Calculated properties

## GdIn17As6Se36 (space group P1, #1)
r²SCAN+rVV10 results
bulk modulus B: 30 GPa

## LiAl2AsS2 (space group I-4m2, #119)
r²SCAN+rVV10 results
ρ_calc: 2.69 g/cm3
decomposition energy (negative if stable): 46 meV per atom
cohesive energy: 4.19 eV per atom

## ZrCu2As2 (space group P-3m1)
r²SCAN results
mean atomic volume: 17.1 Å3/atom

## TiCoGa4Ge (102) surface (space group P4/mmm, #123), spin-unpolarized
r²SCAN results
specific surface energy: 0.81 J m-2

## Fe3As (space group P63/mmc, #194)
r²SCAN results
ΔHf: -0.02 eV per atom

## M'-type gadolinium orthotantalate
r²SCAN+rVV10 results
magnetic moment per atom: 0.00 Bohr magnetons per atom
measured: GdTaO4 (C2/c): saturation moment per atom = 1.147 μB (powder, saturating magnetisation at 2 K and 9 T)

## AgTi3S6 (2-1-11) surface (space group P-31m, #162)
r²SCAN results
specific surface energy: 0.40 J m-2

## Os4AlSi3 (space group Im-3m, #229)
r²SCAN results
shear elastic modulus: 134 GPa
Young's modulus: 352 GPa